DFT results

Task: estimate the optB88-vdW result for seligmannite (PbCuAsS3).
Answer: cell parameter a 7.706 Å, unit cell dimension b 8.147 Å and cell length c 8.844 Å
Measurements on it find a = 7.634, b = 8.076, c = 8.737 Å (diffraction, on the paper's own axes).